Computed values

- TiSSe in P-3m1, trigonal: PBE+D3(BJ) elastic constant C33 40.95 GPa, elastic constant C44 5.88 GPa, Poisson's ratio (Hill average) 0.314
- bismuth thiophosphate (BiPS4) in I-4, tetragonal: PBEsol elastic constant C33 36.46 GPa, elastic constant C44 16.26 GPa, Poisson's ratio (Hill average) 0.349, longitudinal speed of sound in a polycrystal 3.602 km/s, transverse speed of sound in a polycrystal 1.733 km/s, elastic Debye temperature 203.6 K
- AsSbSe2Te in R3m, rhombohedral: LDA elastic constant C33 63.68 GPa, elastic constant C44 43.47 GPa, Poisson's ratio (Hill average) 0.241
- InGaSeTe in P-6m2: PBE+D3(BJ) elastic constant C33 37.54 GPa, elastic constant C44 9.41 GPa, Poisson's ratio (Hill average) 0.257
- Li4Na2HgPb in P4/mmm: BLYP elastic constant C33 40.17 GPa, elastic constant C44 15.52 GPa, Poisson's ratio (Hill average) 0.312, longitudinal speed of sound in a polycrystal 2.805 km/s, transverse speed of sound in a polycrystal 1.465 km/s, elastic Debye temperature 175.8 K
- Y2InN3 in P-3m1: LDA elastic constant C33 324.7 GPa, elastic constant C44 85.92 GPa, Poisson's ratio (Hill average) 0.265, longitudinal speed of sound in a polycrystal 6.776 km/s, transverse speed of sound in a polycrystal 3.829 km/s, elastic Debye temperature 534.3 K
- t-zirconia: r2SCAN elastic constant C33 311.8 GPa, elastic constant C44 31.23 GPa, Poisson's ratio (Hill average) 0.328, longitudinal speed of sound in a polycrystal 6.975 km/s, transverse speed of sound in a polycrystal 3.526 km/s, elastic Debye temperature 524.4 K; vs experiment: Poisson's ratio 0.32 (tetragonal, ceramic); ZrO2 (phase not stated): longitudinal speed of sound 7020 m/s (ceramic, sample density 5.70 g/cm3), transverse speed of sound 3.66 km/s (ceramic, sample density 5.70 g/cm3)
- ScInN2 in P4/mmm, tetragonal: PBEsol elastic constant C33 309.9 GPa, elastic constant C44 129.8 GPa
- Ga2AlN3 in P3m1, trigonal: PBE elastic constant C33 385.4 GPa, elastic constant C44 92.96 GPa, Poisson's ratio (Hill average) 0.248, Vickers hardness (empirical estimate) 16.32 GPa, longitudinal speed of sound in a polycrystal 7.982 km/s, transverse speed of sound in a polycrystal 4.619 km/s
- ReSSe in P-3m1, trigonal: PBE+D3(BJ) elastic constant C33 70.46 GPa, elastic constant C44 17.64 GPa, Poisson's ratio (Hill average) 0.271
- Al3N2As in P3m1, trigonal: PBE elastic constant C33 251.6 GPa, elastic constant C44 35.59 GPa, Poisson's ratio (Hill average) 0.318, Vickers hardness (empirical estimate) 7.125 GPa, longitudinal speed of sound in a polycrystal 6.954 km/s, transverse speed of sound in a polycrystal 3.593 km/s
- Nb5S4 in I4/m, tetragonal: GFN1-xTB (tight binding) elastic constant C33 112.5 GPa, elastic constant C44 43.64 GPa, Poisson's ratio (Hill average) 0.286, longitudinal speed of sound in a polycrystal 4.099 km/s, transverse speed of sound in a polycrystal 2.245 km/s, elastic Debye temperature 287.3 K
- SrSe2 in I4/mcm, tetragonal: WC elastic constant C33 74.81 GPa, elastic constant C44 25.87 GPa, Poisson's ratio (Hill average) 0.269, longitudinal speed of sound in a polycrystal 4.046 km/s, transverse speed of sound in a polycrystal 2.275 km/s, elastic Debye temperature 251.0 K
- Ga4Te2SeS in P3m1, trigonal: PBE+D3(BJ) elastic constant C33 33.86 GPa, elastic constant C44 9.93 GPa, Poisson's ratio (Hill average) 0.254
- tungstenite (tungsten disulfide) in P63/mmc, hexagonal: LDA elastic constant C33 77.53 GPa, elastic constant C44 28.66 GPa, Poisson's ratio (Hill average) 0.195
- Ga2Al2N3As in R3m, rhombohedral: PBE elastic constant C33 249.4 GPa, elastic constant C44 17.41 GPa
- wurtzite cadmium selenide: AM05 elastic constant C33 77.69 GPa, elastic constant C44 12.75 GPa, Poisson's ratio (Hill average) 0.360, longitudinal speed of sound in a polycrystal 3.564 km/s, transverse speed of sound in a polycrystal 1.667 km/s, elastic Debye temperature 181.8 K; vs experiment: C33 83.6 GPa (hexagonal), C44 13.17 GPa (single crystal, 298 K), Poisson's ratio 0.37, longitudinal speed of sound 3.63 km/s, transverse speed of sound 1.622 km/s (polycrystal, 295 K, ultrasonic pulse-echo), Debye temperature 181 K
- Pb3CGe2 in P3m1, trigonal: PBEsol elastic constant C33 92.52 GPa, elastic constant C44 19.76 GPa
- PbCdS2 in P4/mmm, tetragonal, at the lattice parameters of SnCdS2: PBE elastic constant C33 148.2 GPa, elastic constant C44 21.79 GPa, Poisson's ratio (Hill average) 0.301, longitudinal speed of sound in a polycrystal 4.065 km/s, transverse speed of sound in a polycrystal 2.169 km/s, elastic Debye temperature 252.9 K
- ThV2H2 in P6/mmm: PBEsol elastic constant C33 155.2 GPa, elastic constant C44 46.34 GPa, Poisson's ratio (Hill average) 0.376, longitudinal speed of sound in a polycrystal 4.340 km/s, transverse speed of sound in a polycrystal 1.932 km/s, elastic Debye temperature 281.2 K
- hexagonal zinc selenide: PBE elastic constant C33 112.3 GPa, elastic constant C44 22.23 GPa, Poisson's ratio (Hill average) 0.296, longitudinal speed of sound in a polycrystal 4.262 km/s, transverse speed of sound in a polycrystal 2.293 km/s, elastic Debye temperature 265.5 K; vs experiment: ZnSe (F-43m): longitudinal speed of sound 4.27 km/s (298 K), transverse speed of sound 2.46 km/s, Debye temperature 276 K (calorimetric, T→0 limit from published cryogenic heat capacities); ZnSe (sphalerite, F-43m): Poisson's ratio 0.28 (CVD material)
- Li6CSe in P-6m2, hexagonal: PBE elastic constant C33 87.34 GPa, elastic constant C44 17.25 GPa, Poisson's ratio (Hill average) 0.269, longitudinal speed of sound in a polycrystal 5.506 km/s, transverse speed of sound in a polycrystal 3.094 km/s, elastic Debye temperature 427.4 K
- ZnSnN2 in R-3m, on the lattice of ZnGeN2: LDA elastic constant C33 593.2 GPa, elastic constant C44 124.4 GPa, Poisson's ratio (Hill average) 0.310, longitudinal speed of sound in a polycrystal 7.927 km/s, transverse speed of sound in a polycrystal 4.160 km/s, elastic Debye temperature 660.3 K
- Cd3SSe2 in I-4m2, tetragonal: PBE elastic constant C33 59.63 GPa, elastic constant C44 22.00 GPa, Poisson's ratio (Hill average) 0.354, longitudinal speed of sound in a polycrystal 3.663 km/s, transverse speed of sound in a polycrystal 1.743 km/s, elastic Debye temperature 191.1 K
- wurtzite aluminum nitride in P63mc, hexagonal: PBEsol elastic constant C33 357.4 GPa, elastic constant C44 110.8 GPa, Poisson's ratio (Hill average) 0.253, Vickers hardness (empirical estimate) 18.01 GPa, longitudinal speed of sound in a polycrystal 10.54 km/s, transverse speed of sound in a polycrystal 6.059 km/s; vs experiment: C33 388.5 GPa (single crystal, ultrasonic pulse-echo), C44 125 GPa, Poisson's ratio 0.24 (ceramic, substrate material), Vickers hardness 12 GPa (wurtzite, ceramic, 298 K), longitudinal speed of sound 10.45 km/s (ceramic, sintered, 1-2% porosity, typical value), transverse speed of sound 6.27 km/s (ceramic, density 3.23 g/cm3)
- TlGaSe2 in I4/mcm: PBEsol elastic constant C33 91.96 GPa, elastic constant C44 14.85 GPa, Poisson's ratio (Hill average) 0.287, longitudinal speed of sound in a polycrystal 2.778 km/s, transverse speed of sound in a polycrystal 1.518 km/s, elastic Debye temperature 171.7 K
- BiBa2NbO6 in P4/mmm: PBEsol elastic constant C33 236.2 GPa, elastic constant C44 41.53 GPa
- MgPb in R-3m: PBEsol elastic constant C33 59.82 GPa, elastic constant C44 17.24 GPa, Poisson's ratio (Hill average) 0.336, longitudinal speed of sound in a polycrystal 2.888 km/s, transverse speed of sound in a polycrystal 1.435 km/s, elastic Debye temperature 161.7 K
- chalcopyrite magnesium germanium arsenide: r2SCAN elastic constant C33 74.75 GPa, elastic constant C44 42.08 GPa, Poisson's ratio (Hill average) 0.289, longitudinal speed of sound in a polycrystal 4.892 km/s, transverse speed of sound in a polycrystal 2.663 km/s, elastic Debye temperature 303.9 K
- AuGa2 in P-3m1, trigonal: PBEsol elastic constant C33 181.9 GPa, elastic constant C44 45.26 GPa, Poisson's ratio (Hill average) 0.353, longitudinal speed of sound in a polycrystal 3.293 km/s, transverse speed of sound in a polycrystal 1.569 km/s, elastic Debye temperature 203.2 K; vs experiment: AuGa2 (Fm-3m): Debye temperature 140 K (from 197Au recoil-free fraction, Mössbauer recoil-free fraction)
- Y3ScIn4B4N12 in P3m1, trigonal: PBEsol elastic constant C33 91.58 GPa, elastic constant C44 44.57 GPa, Poisson's ratio (Hill average) 0.263, longitudinal speed of sound in a polycrystal 5.230 km/s, transverse speed of sound in a polycrystal 2.965 km/s, elastic Debye temperature 423.8 K
- TiTaW2Mo4 in P4/mmm, tetragonal: PBEsol elastic constant C33 454.0 GPa, elastic constant C44 98.28 GPa